{"compound": "GaAl3Mg2Te8", "space_group": "C2, no. 5", "method": "MACE-MPA-0+D3(BJ) (machine-learned potential)", "volume [Å^3/atom]": 32.0}
{"compound": "Mn3P", "space_group": "I-4", "method": "GGA-PBEsol", "volume [Å^3/atom]": 10.5, "experiment": "volume = 12.13 Å³/atom (diffraction)"}